DFT results

Q: What does an optimally tuned hybrid with spin-orbit coupling give for cubic Zn8Se7S (F-43m, cubic)?
A: The computed E_gap is 2.88 eV.

Task: estimate the DFT-HSE06 result for tetragonal Ba3Hf2O7 (I4/mmm, tetragonal).
Answer: computed E_gap 5.18 eV

Q: What does DD-RSH-CAM with spin-orbit coupling give for orthorhombic Zn7In8Al8SnO32 (Fmm2, orthorhombic)?
A: The computed E_gap is 2.58 eV.

Q: What does DFT-HSE06 give for rhombohedral Li2GeTeO6 (R3, rhombohedral)?
A: The computed E_gap is 5.26 eV.
In the lab, Li2GeTeO6 (R3) shows a band gap of 4.65 eV (powder, diffuse reflectance).

Task: estimate the DFT-HSE06 result for tetragonal MgCdZn2Te4 (I-4, tetragonal).
Answer: computed E_gap 2.31 eV

Q: What does DFT-HSE06 give for cubic Bi3In5Se12 (Ia-3d, cubic)?
A: The computed E_gap is 1.94 eV.

Task: estimate the DFT-HSE06 result for MgAl2GeN4 (Pmn21).
Answer: computed E_gap 4.88 eV

Q: What does DFT-HSE06 give for Sc2GeO5 (C2/c)?
A: The computed E_gap is 6.16 eV.

Task: estimate the DFT-HSE06 result for Mg2Sn2AsP3 (C2).
Answer: computed E_gap 1.88 eV

Q: What does DFT-HSE06 give for antifluorite Na2S?
A: The computed E_gap is 3.57 eV.

Q: What does DD-r2SCANH with spin-orbit coupling give for cubic Cs2RbYF6 (Fm-3m, cubic)?
A: The computed E_gap is 11.79 eV.

Q: What does DFT-r2SCAN give for orthorhombic CaZn2O3 (Immm, orthorhombic)?
A: The computed E_gap is 1.82 eV.